Calculated properties

According to DFT-PBEsol, the (010) surface of PbSiGe2 [Pmn21] (8.5 Å film) has a specific surface energy of 0.6 J/m^2.
According to DFT-PBEsol, the (010) facet of PtNiSi₂ [Pmn2₁] (10.7 Å thick film) has a specific surface energy of 2.0 J/m^2.
According to PBE+D3(BJ), KRb3F2Cl2 [Pm] (remark: doubtful) has a hole conductivity effective mass (directional harmonic mean) of 5.387 m_e.
At the RPBE level, the (110) facet of Co₂ZnSn [P4/mmm] (4.3 Å thick film) (remark: doubtful: it includes the strain energy of another functional's geometry) shows a specific surface energy of 0.9 J/m^2.
According to DFT-PBE, Zr3TiO8 [I-42m] (remark: doubtful: it includes the strain energy of another functional's geometry) has a mixing energy relative to ZrO₂ and TiO₂ in the P42/nmc structure of -30.43 meV per atom.
According to DFT-PBE, SnSi2Ge3 [I-4m2] has a volume of 24 Å^3/atom.
At the PBE+D3(BJ) level, a 2D form of MnBi₂Te₄ [R3̄m] (number of layers: 1) (remark: not the ground state) shows a mean nearest-neighbour distance of 2.967 Å, a thickness between the outermost atoms of 10.84 Å and a lattice parameter along the a axis of 4.262 Å.
According to PET-OMAD-S (machine-learned potential), the (010) facet of GaAl₂As₂Sb [Cm] (4.2 Å thick film) has a specific surface energy of 0.6 J/m^2.
At the DFT (LDA) level, the (010) facet of Fe₂CoPt [Immm] (8.5 Å thick film) shows a DOS near E_F (about ±0.2 eV) of 1.129 states/eV per atom, a spin polarization near E_F of -65.04 % and a largest atomic spin magnetic moment of 2.858 μ_B.
According to DFT-PBEsol, a neutral Al-on-Y antisite in YRu3AlSi [P-6m2] (36-atom cell) has an average displacement of first-nearest-neighbor atoms away from the defect site of -0.040 Å and a largest atomic shift in the host crystal of 0.222 Å.
According to DFT-PBEsol, ordered MgIn₂Sb₀.₅As₀.₅ [Cc] has a volumetric mass density of 5.954 g/cc, a mean nearest-neighbour distance of 2.824 Å, a lattice parameter along the a axis of 10.96 Å, a unit cell dimension b of 8.041 Å, a c-axis length of 9.495 Å and a β (conventional cell) of 110.1 °.
At the CHGNet 0.3.0+D3(BJ) (machine-learned potential) level, 2H-PbI₂ [P3̄m1] (remark: doubtful: it relaxed to a cell whose proportions differ from the given one's by over 8%; without LO-TO splitting) shows a highest Γ-point phonon frequency of 92 1/cm. When PbI2 (layered hexagonal, P-3m1) is measured, the highest zone-centre phonon is 94.1 cm⁻¹ (film, 300 K, Raman).
At the PET-OMAD-S (machine-learned potential) level, the (110) facet of InAlGaAs₃ [C222₁] (16.5 Å thick film) shows a specific surface energy of 1.1 J/m^2.
According to DFT (LDA), ZnNi2O4 [Fd-3m] has a DOS near E_F (about ±0.4 eV) of 0.591 states/eV per atom, a spin polarization near E_F of 67.03 % and a largest atomic spin magnetic moment of 0.709 μ_B.
At the r2SCAN+rVV10 level, a 2D form of ordered Hf₀.₅Zr₀.₅S₂ [C2/m] (number of layers: 1) shows a CBM depth below vacuum of 5.3 eV.
At the HSEsol level, the (112̄0) facet of CdPbSeTe [P3m1] (4.6 Å thick film) shows an IP of 5.6 eV.